Computed values

SnMgSeTe (space group P-6m2) / rev-vdW-DF2 / E_form: -0.4 eV atom⁻¹
hcp Cu (space group P63/mmc) / GFN1-xTB (tight binding) / atomic volume: 14 Å^3/atom; vs experiment: Cu (Fm-3m): volume = 11.81 Å³/atom (diffraction)
CdF2, ultrathin sheet, in-plane strain: +2%, biaxial / r²SCAN / average in-plane stress (tensile positive): 1.145 N/m
In3O4 (space group Fd-3m) / MACE-MPA-0 (machine-learned potential) / E_form: -1.6 eV atom⁻¹
rhombohedral GeSe (space group R3m) / GGA-PBEsol / calculated band gap Eg: 0.3 eV; vs experiment: GeSe (orthorhombic, Pnma): band gap = 1.16 eV
SnSSe, ultrathin sheet, in-plane strain: +2.4%, biaxial / PET-MAD-S 1.6+D3(BJ) (machine-learned potential) / lowest zone-centre optic mode frequency (negative when imaginary): 130.8 cm⁻¹
SnTiBa2O6 (space group P4/mmm), +0.8% equibiaxial strain in (001) / PET-MAD-S 1.6+D3(BJ) (machine-learned potential) / energy relative to the unstrained structure: 1.830 meV per atom / mean biaxial stress (tension positive): 2.693 GPa
HfPtS2Te2, sheet / r²SCAN+rVV10 / work function Φ: 4.7 eV
NaRb3H4 (space group Pmmm) / LDA (remark: doubtful) / mh* (harmonic average over directions): 0.641 m₀
Pd (space group Fm-3m) / GGA-PBEsol / C44: 76.98 GPa / melting point: 1774 K / νH: 0.381 / longitudinal wave speed cL in a polycrystal: 4.761 km s⁻¹ / aggregate shear-wave velocity VS: 2.085 km s⁻¹ / elastic-constant Debye temperature TD: 287.2 K; vs experiment: C44 = 71.2 GPa (fcc, 0 K), melting point = 1828 K (99.5% pure), Poisson's ratio = 0.394 (fcc, 298 K, annealed), longitudinal speed of sound = 4.599 km/s (298 K, quasi-isotropic), transverse speed of sound = 1.958 km/s (298 K, quasi-isotropic), Debye temperature = 271 K (compiled low-temperature limit)
cubic CoGe / rSCAN / calculated band gap Eg: 0.0 eV; vs experiment: band gap = 0 eV (metallic, no gap)
ZrSSe (space group P3m1) / PBE+D3(BJ) / C33: 47.39 GPa / C44: 13.60 GPa
Zn3CdS4 (space group P3m1) / PBE0@PBE / calculated band gap Eg: 3.4 eV; vs experiment: Cd0.25Zn0.75S (alloy, P63mc): band gap = 3.2 eV (film, optical absorption)
Sn3AgZr5 (space group P6_3/mcm) / r²SCAN / atomic volume: 22 Å^3/atom
ZnTe (space group P6_422), +1.5% equibiaxial strain in (0001) / r²SCAN / energy relative to the unstrained structure: 2.733 meV per atom / mean biaxial stress (tension positive): 1.339 GPa
WTiC (space group P3m1), pressure: 10 GPa / GGA-PBE / atomic volume: 12 Å^3/atom
KIF2 (space group R-3m) / PBE+D3(BJ) / effective mass of electrons: 2.46 m₀
SrNbO3 (space group P4/mbm), +0.8% uniaxial strain along [001] / optB88-vdW / N(E) within ~0.2 eV of EF: 0.252 states/eV per atom
Ga3AlIn4P6As2 (space group Pm), -0.8% equibiaxial strain in (001) / SevenNet-l3i5 (machine-learned potential) / energy relative to the unstrained structure: 1.206 meV per atom / mean biaxial stress (tension positive): -0.995 GPa
2H-AlCuO2 / PET-OMAD-S (machine-learned potential) / lowest zone-centre optic mode frequency (negative when imaginary): 68.76 cm⁻¹
SnWO5 (space group Pmn21) / PET-OMAD-S (machine-learned potential) / atomic volume: 14 Å^3/atom
Al8YCa (space group Cmmm), ε_[010] = -1.2%, uniaxial / GGA-PBE / distance from Y to its farthest first-shell neighbor: 3.536 Å / mean lateral strain ε_lat: 0.577 %
LaRu3Si2 (space group P6/mmm), +3% uniaxial strain along [0001], other dimensions held / GGA-PBE / N(E) within ~0.2 eV of EF: 0.953 states/eV per atom / energy relative to the unstrained structure: 11.94 meV per atom / stress along the uniaxial loading direction (positive for tension): 7.441 GPa
Co3Ni2Si10 (space group C2/m), -3% uniaxial strain along [100], other dimensions held / r²SCAN / N(E) within ~0.4 eV of EF: 0.197 states/eV per atom / energy relative to the unstrained structure: 12.78 meV per atom / stress along the uniaxial loading direction (positive for tension): -11.27 GPa